First-principles data

InCuBe2S4 (No. 121), constrained to the Be2CuGaS4 lattice
functional: WC
theoretical bandgap energy: 1.87 eV

Ta2WN3 (R32)
functional: vdW-DF2
average DOS within approximately ±0.4 eV of the Fermi level: 0.390 states/eV per atom
energy of mixing ΔE_mix (reference states: WN and TaN, both in space group P-6m2): -13.79 meV per atom

CsK2InCl6 (R-3)
functional: PET-OMAD-S (machine-learned potential)
mean atomic volume: 33.8 Å3/atom

VPd3 (Pm-3m), +1.5% uniaxial strain along [111]
functional: r2SCAN+SOC
remark: not the ground state
average DOS within approximately ±0.2 eV of the Fermi level: 1.093 states/eV per atom
max. atomic spin moment m_s: 1.623 μB
maximum absolute local orbital moment: 0.024 μB

NiAs-type BaO, -1% (11-20) biaxial strain
functional: HSE06 hybrid DFT
lattice parameter along the a axis: 3.762 Å
unit cell dimension c: 6.529 Å
volumetric mass density: 6.304 g/cc
average nearest-neighbor distance ⟨d_NN⟩: 2.707 Å
smallest first-neighbour distance of oxygen: 2.707 Å
distance from oxygen to the furthest atom in its first coordination sphere: 2.734 Å
experimental value: unstrained BaO (cubic, Fm-3m): density = 5.992 g/cm³ (single crystal, 298 K)

Zn3AsCl2I (No. 6)
functional: r2SCAN meta-GGA
average electron effective mass: 0.23 m_e

Ga3NiHf2 (No. 166)
functional: PET-OMat-S (machine-learned potential)
ΔH_f: -0.48 eV atom⁻¹

SrGa2Se2Te2 (Cccm)
functional: r2SCAN meta-GGA
wavenumber of the lowest-lying optical phonon at the Brillouin zone centre (negative if imaginary): 35.22 cm-1
average ε_∞: 6.693
orientationally averaged refractive index in the long-wavelength limit: 2.587

L12 Pt3Ti, constrained to the HfPt3 lattice
functional: r2SCAN meta-GGA
remark: without LO-TO splitting
highest optical phonon frequency at Γ: 142 cm-1

AlN (P42/mnm), +1.5% uniaxial strain along [110]
functional: MEAM (force field)
mean atomic volume: 10.9 Å3/atom
experimental value: unstrained AlN (P63mc): volume = 10.43 Å³/atom (diffraction)

MoW4Ta3 (No. 25)
functional: r2SCAN meta-GGA
electron-phonon mass enhancement parameter λ: 0.613
electron mean free path λ (300 K): 3.402 nm

K2Li4AsSb (Pmm2)
functional: PBEsol+D3(BJ)
ΔH_f: -0.63 eV atom⁻¹